First-principles data

SnSi2O6 (space group C2) by SevenNet-0 (machine-learned potential) → atomic volume 15.0 Å³ per atom
chromium(II) bromide (CrBr2) (space group C2/m), at 6 GPa by LDA (remark: not the ground state; doubtful) → atomic volume 20.2 Å³ per atom
CoPd (space group R-3m) by PBE → atomic volume 13.4 Å³ per atom
LaYTi2O6 (space group P4/mmm) by MACE-MPA-0 (machine-learned potential) → atomic volume 12.1 Å³ per atom
NbAl (space group P-6m2) by rSCAN → atomic volume 17.2 Å³ per atom
ScCu2InO4 (space group P-3m1), +3% biaxial strain in the (0001) plane by MACE-MPA-0 (machine-learned potential) → atomic volume 14.3 Å³ per atom
ordered WSe0.5Te1.5 (space group P3m1), +1.2% uniaxial strain along [11-20] by LDA → atomic volume 22.9 Å³ per atom
ordered Hf0.5Ti0.5NbN2 (space group Pmm2) by r²SCAN → atomic volume 10.6 Å³ per atom
Zn2GaSi (space group Fm-3m), at 8 GPa by PBEsol → atomic volume 14.6 Å³ per atom
PbCd2SeTe2 (space group Imm2) by PBEsol → atomic volume 35.7 Å³ per atom
Zr2TiPdSi4 (space group Pm) by PET-MAD-S 1.6 (machine-learned potential) → atomic volume 16.5 Å³ per atom
layered perovskite KLaTiO4, -1% biaxial strain in the (001) plane by CHGNet 0.3.0 (machine-learned potential) → atomic volume 14.5 Å³ per atom; vs measured: unstrained KLaTiO4 (P4/nmm): volume 14.20 Å³/atom (298 K, diffraction)